DFT results

MoSiC2 (space group P3m1), biaxial ε_∥ = +3%, (11-20) plane by PET-MAD-S 1.6 (machine-learned potential) -> average volume per atom 12 Å^3/atom
BN, sheet by HSE06@PBE -> calculated min. direct gap 6.171 eV
CuSn4 (space group I4/mmm) by PW91 -> mean density of states in a window of roughly ±0.2 eV centred on E_F 0.461 states/eV per atom
Pb7S4Se3 (space group R-3m), under uniaxial strain of +2.25% in the [0001] direction, other dimensions fixed by DFT-PBE -> mean NN distance 3.060 Å, minimum first-shell coordination distance d_min of S 3.037 Å, first-shell S bond distance (max.) 3.041 Å
LiC (space group Immm), biaxial ε_∥ = +2%, (001) plane by PBEsol+D3 -> calculated energy gap 3.4 eV
barium nickel fluoride (space group Cmc21), ε_[100] = -1.5%, uniaxial by DFT-PBEsol -> unit-cell parameter a 4.074 Å, lattice parameter b 14.41 Å, lattice parameter c 5.819 Å, crystallographic density D_x 5.287 g/cm3, mean NN distance 2.078 Å, minimum first-shell coordination distance d_min of Ba 2.595 Å [experiment: BaNiF4 (Cmc21): a = 4.159, b = 14.492, c = 5.808 Å (296 K, diffraction, on the paper's own axes)]
ordered W0.25Mo0.75N (space group P-6m2), ε_[0001] = -1.5%, uniaxial by DFT (LDA) -> average volume per atom 10 Å^3/atom
WZrS4, sheet by DFT-PBEsol -> ΔE_f -1.0 eV/atom
cubic perovskite lead metastannate (space group Pm-3m) by CHGNet 0.3.0 (machine-learned potential) -> average volume per atom 14 Å^3/atom [experiment: PbSnO3 (Fd-3m): volume 15.39 Å³/atom (diffraction)]
Zr2SSe3, sheet by PBE+D3(BJ) -> VBM depth below vacuum 5.6 eV
copper aluminum ditelluride, sheet, uniaxially strained in-plane by +1.5%, normal to a shortest lattice vector by HSEsol -> calculated energy gap 1.8 eV
ZnPt2In3 (space group R3m) by PET-OMat-S (machine-learned potential) (remark: without LO-TO splitting) -> highest Γ-point phonon frequency 155 1/cm
Sr2TiSnO6 (space group P4/mmm), under 3 GPa pressure by rev-vdW-DF2 -> calculated min. direct gap 3.130 eV
In2VPO8 (space group Amm2), +3.6% biaxial strain in the (001) plane, other dimensions held by rev-vdW-DF2 -> CBM effective mass 0.52 m_e
Ca2Cu6P5 (space group I4/mmm), biaxial ε_∥ = +1%, (001) plane by DFT-PBE -> mean density of states in a window of roughly ±0.4 eV centred on E_F 0.207 states/eV per atom, strain energy 0.983 meV per atom
BaPbSn2Se6 (space group P4/mmm) by LAK (remark: doubtful: it includes the strain energy of another functional's geometry) -> ΔE_f -0.5 eV/atom